Simulation summary

Task: estimate the r2SCAN+SOC result for YSc3Te6 (P21/m).
Answer: r²SCAN bandgap including SOC 0.19 eV

Task: estimate the r2SCAN+SOC result for C12H14Cl2N2O2 (C2/c).
Answer: r²SCAN bandgap including SOC 4.23 eV

Task: estimate the r2SCAN+SOC result for K2N2Se (C2/c).
Answer: r²SCAN bandgap including SOC 1.88 eV

Q: What does r2SCAN+SOC give for Cs2AuHI6 (I4/mmm)?
A: The r²SCAN bandgap including SOC is 0.85 eV.

Task: estimate the r2SCAN+SOC result for C12H10Cd2N16 (P-1).
Answer: r²SCAN bandgap including SOC 1.75 eV

Task: estimate the r2SCAN+SOC result for GaAl2Te3 (C2/m).
Answer: r²SCAN bandgap including SOC 1.61 eV

Q: What does r2SCAN+SOC give for Sr2SiO4 (P21/m)?
A: The r²SCAN bandgap including SOC is 4.99 eV.

Q: What does r2SCAN+SOC give for NaS2 (I-42d)?
A: The r²SCAN bandgap including SOC is 2.28 eV.

Q: What does r2SCAN+SOC give for Tl2Ti2O7 (C2/m)?
A: The r²SCAN bandgap including SOC is 2.19 eV.

Task: estimate the r2SCAN+SOC result for C11H16N2O6Zn (P1).
Answer: r²SCAN bandgap including SOC 4.10 eV

Task: estimate the r2SCAN+SOC result for MgPtAu2O4 (P2/m).
Answer: r²SCAN bandgap including SOC 0.11 eV

Task: estimate the r2SCAN+SOC result for Sr4V2O4(Se2O5)(SeO3)4 (Fdd2).
Answer: r²SCAN bandgap including SOC 2.99 eV
Measurements on it find a band gap of 2.66 eV (powder, UV-vis diffuse reflectance).